Computed values

According to SCAN+rVV10, Ag2CuAl2(010) surface (Imm2) (5.6 Å thick film) has an electronic density of states near the Fermi level (within about 0.2 eV) of 0.423 states/eV per atom. At the DFT-PBEsol level, BaCuP2O7 (P-1) shows a maximum site-projected spin moment of 0.654 Bohr magnetons. Experimentally, undoped MoO3 (orthorhombic alpha-MoO3, Pnma) has a band gap of 3.2 eV. According to rVV10, P substituting for Mo in MoO3-II (P21/m) (25% P) has a calculated max. energy gap near E_F of 2.188 eV and a calculated highest occupied to lowest unoccupied eigenvalue gap of 0.303 eV. Measurements on bulk Ta3Au (A15, Pm-3n) find a band gap of 0 eV (a metal, no gap). At the HSE03 level, Ta3Au(110) surface (P4/mmm) (9.5 Å thick film) shows a calculated band gap of 0.00 eV. At the DFT-PBEsol level, Mo2Pd3(110) surface (I4/mmm) (5.8 Å thick film) shows an E_surf of 2.59 J m-2. At the DFT-HSE06 level, WPd12Sn3 (P4/mmm) shows an enthalpy of formation of -0.50 eV/atom. According to DFT-PBEsol, TiZnGa (P-6m2) has an electronic density of states near the Fermi level (within about 0.4 eV) of 0.480 states/eV per atom. At the DFT-r2SCAN level, La3Pt2CuIn3(10-10) surface (P-62m) (20.0 Å thick film) shows an E_surf of 1.17 J m-2. According to HISS, La2PdAl6(10-10) surface (P-3m1) (21.0 Å thick film) has a calculated band gap of 0.00 eV. According to DFT-PBEsol, La5Ga4Al(101) surface (P4/mmm) (7.3 Å thick film) has a WF of 3.35 eV. At the DFT-PBEsol level, the (100) surface of Hf3NiGe2 (Pnma) (10.6 Å film) shows a WF of 4.30 eV. At the DFT-r2SCAN level, P substituting for S (next to 2 Cr) in LaCrS3 (Pnma) (1 in 24) shows a net spin magnetization integrated over the cell of 23 Bohr magnetons and a maximum site-projected spin moment of 2.893 Bohr magnetons. At the HSE06+D3 level, a two-dimensional crystal of ZnAs2F12 (P-1) (2 layers thick) shows a calculated band gap of 6.90 eV. According to SOGGA, Ti2Nb2CN3 (P4/mmm) (remark: doubtful: it includes the strain energy of another functional's geometry) has an enthalpy of formation of -1.38 eV/atom. At the DFT-PBEsol level, a neutral V_Zr center in CrTi2ZrN4 (P4/mmm) (32-atom simulation cell) shows an electronic density of states near the Fermi level (within about 0.4 eV) of 0.429 states/eV per atom, a spin polarization near the Fermi level of 12.06 % and a maximum site-projected spin moment of 2.168 Bohr magnetons. At the SCAN level, a Cd_Pd center (site 2 of 3) in Mg2Pd3Sn2 (R3m) (1 out of 12) shows an electronic density of states near the Fermi level (within about 0.4 eV) of 0.363 states/eV per atom. According to DFT-HSE06, aluminium selenide(110) surface (Imm2) (18.1 Å thick film) has an ionisation energy of 6.81 eV. According to PET-MAD-S 1.6 (machine-learned potential), a neutral V_As center (site 2 of 2) in Sc4As3Se (Cmmm) (32-atom simulation cell, with respect to the elemental phases) has an energy of formation of 3.94 eV. At the DFT-HSE06 level, the (010) surface of Au3In2Sn (P21/m) (7.7 Å film) (remark: doubtful) shows an electronic density of states near the Fermi level (within about 0.2 eV) of 0.319 states/eV per atom. At the DFT-HSE06 level, GaSn2Bi (I-42d) shows an atomic volume of 33.8 Å³/atom. According to rMS-RPBEl, a Sb_Ni center in dinickel boride (I4/mcm) (1 out of 16) (remark: doubtful: it includes the strain energy of another functional's geometry) has a substitutional energy of 2.50 eV. According to r2SCAN+D3(BJ)-ATM, a neutral Ru vacancy (site 1 of 2) in Ca2Ru2O7 (Imma) (44-atom cell, from the pure elements) (remark: doubtful: it includes the strain energy of another functional's geometry) has an energy of formation of 8.79 eV. At the WC level, a K_Sr center in CsSrCO3F (Amm2) (1 out of 4) shows a calculated max. energy gap near E_F of 4.688 eV and a calculated highest occupied to lowest unoccupied eigenvalue gap of 0.201 eV. According to DFT-HSE06, BaMgS2O8 (R-3) has a calculated max. energy gap near E_F of 8.083 eV and a calculated highest occupied to lowest unoccupied eigenvalue gap of 8.083 eV.